| Formula | Space group | System | Method | Remark | Result | experiment |
|---|---|---|---|---|---|---|
| MgPb2TeO6 | Fm-3m | - | DFT-PBEsol | doubtful | hole conductivity effective mass (directional harmonic mean) 0.914 m_e | - |
| Fe3InO6 | R3, No. 146 | - | PET-OMat-S (machine-learned potential) | - | arithmetic mean of the Voigt and Reuss shear moduli 69.08 GPa; Young's modulus E in the Hill approximation 182.8 GPa; elastic stiffness constant C11 293.7 GPa; elastic stiffness constant C12 141.9 GPa; elastic stiffness constant C13 118.6 GPa; elastic stiffness constant C33 222.8 GPa | - |
| YTaO4 | Cmmm | - | DFT-PBEsol | without LO-TO splitting | highest-frequency Γ mode without LO–TO splitting 803 cm^-1 | YTaO4 (C2/c): highest zone-centre phonon = 825 cm⁻¹ (powder, Raman at room temperature) |
| Bi2Pt3Se2 | I213, No. 199 | +2% [110] uniaxial strain | SevenNet-0 (machine-learned potential) | - | strain energy per atom -2.544 meV per atom; tension-positive uniaxial stress 0.315 GPa | - |